Calculated properties

In4Al2NP5 (space group Pm)
functional: DFT (r2SCAN)
average volume per atom: 22.0 Å3/atom

rhombohedral perovskite NbKO$_{3}$, -3% biaxial strain parallel to (11-20)
functional: DFT (r2SCAN)
average volume per atom: 12.5 Å3/atom
observed: unstrained NbKO3 (P4mm): volume = 12.98 Å³/atom (diffraction)

HfCoGa2 (space group Cmcm), +2% biaxial strain in the (100) plane
functional: PET-OMat-S (machine-learned potential)
average volume per atom: 15.6 Å3/atom
observed: unstrained HfCoGa2 (I4mm): volume = 15.17 Å³/atom (diffraction)

ordered KIn$_{0.5}$Ga$_{0.5}$Te$_{2}$ (space group I-4), ordered I-4 structure with 33% unlike-atom pairs
functional: PET-MAD-S 1.6 (machine-learned potential)
average volume per atom: 39.0 Å3/atom

Ba2Zn7Ge (space group P-4m2)
functional: DFT (r2SCAN)
average volume per atom: 21.9 Å3/atom

GaTi$_{2}$C MAX phase, uniaxially strained by +2.4% along [0001]
functional: PET-OMAD-S (machine-learned potential)
average volume per atom: 13.6 Å3/atom

tin bismuth sulfide (SnBiS) (space group C2/m), at 1.5 gigapascals
functional: rev-vdW-DF2
average volume per atom: 28.8 Å3/atom

V3WNi3Si5 (space group R3m)
functional: DFT-PBEsol
average volume per atom: 14.0 Å3/atom

chromium vanadium tungsten nitride (CrV$_{2}$WN$_{4}$) (space group P3m1), ordered P3m1 structure with 14% unlike-atom pairs
functional: SevenNet-0 (machine-learned potential)
average volume per atom: 9.2 Å3/atom

Zn$_{6}$SSe$_{2}$Te$_{3}$ (space group Pm), +3% biaxial strain parallel to (001)
functional: DFT-PBEsol
average volume per atom: 25.5 Å3/atom

Pb5HgSe6 (space group C2/m), +0.75% biaxial strain in the (001) plane
functional: DFT (r2SCAN)
average volume per atom: 28.8 Å3/atom

Si$_{3}$GeSn$_{2}$ (space group P3m1), -3% biaxial strain parallel to (0001)
functional: GFN1-xTB (tight binding)
average volume per atom: 24.7 Å3/atom

Ge$_{8}$SiC$_{7}$ (space group P3m1), at 1.5 gigapascals
functional: GFN1-xTB (tight binding)
average volume per atom: 13.8 Å3/atom

CsScCdF6 (space group P312)
functional: DFT-PBEsol
average volume per atom: 20.2 Å3/atom

GeH$_{3}$F$_{2}$NOS (space group P-1), at 0.5 gigapascals
functional: HSE06+D3
average volume per atom: 13.3 Å3/atom

VNO$_{2}$F$_{6}$ (space group Cmmm)
functional: HSE06+D3
average volume per atom: 13.0 Å3/atom

Li$_{3}$AcBi$_{2}$ intermetallic (space group P-3m1)
functional: hybrid DFT (HSE06)
average volume per atom: 25.6 Å3/atom

Sc$_{4}$CoPd$_{2}$Zn intermetallic (space group R-3m)
functional: MACE-MPA-0 (machine-learned potential)
average volume per atom: 17.6 Å3/atom

Al$_{6}$BAs$_{7}$ (space group R3m), +2.25% biaxial strain parallel to (0001)
functional: DFT-PBEsol
average volume per atom: 22.4 Å3/atom

lutetium zirconium arsenide (Lu$_{3}$ZrAs$_{4}$) (space group Cmmm)
functional: rev-vdW-DF2
average volume per atom: 21.9 Å3/atom

TiAlCu$_{3}$ intermetallic (space group R-3m), ordered R-3m structure with 57% unlike-atom pairs
functional: DFT-PBEsol
average volume per atom: 13.0 Å3/atom

NaCl-type InSb
functional: hybrid DFT (HSE06)
average volume per atom: 28.0 Å3/atom
observed: InSb (F-43m): volume = 34.12 Å³/atom (diffraction)

titanium zirconium ruthenium nitride (Ti$_{2}$ZrRuN$_{4}$) (space group P-6m2), at 6 gigapascals
functional: DFT (r2SCAN)
average volume per atom: 10.3 Å3/atom

sodium beryllium zinc phosphide (NaBe$_{2}$Zn$_{2}$P$_{3}$) (space group C2/m), ordered R-3m structure with 67% unlike-atom pairs
functional: DFT (r2SCAN)
average volume per atom: 16.5 Å3/atom